DFT results

Q: What does M06-SX give for CaZrN2 (space group R-3m)?
A: The calculated energy band gap is 1.66 eV.

Task: estimate the DFT-PBEsol result for rhombohedral scandia (space group R-3, rhombohedral).
Answer: ΔH_f -3.56 eV per atom
When Sc2O3 (Ia-3) is measured, the formation enthalpy is -1905 kJ/mol.

Q: What does GW (G0W0 from PBE) give for cubic Mg3NSb (space group Pm-3m, cubic) (under 4 GPa)?
A: The calculated lowest direct bandgap is 1.398 eV.
In experiments on Mg3NSb (Pm-3m), the smallest direct gap is 1.3 eV (film, 295 K, optical absorption onset).

Task: estimate the HSE12s result for tetragonal Ba2SrAg (space group P4/mmm, tetragonal).
Answer: calculated energy band gap 0.00 eV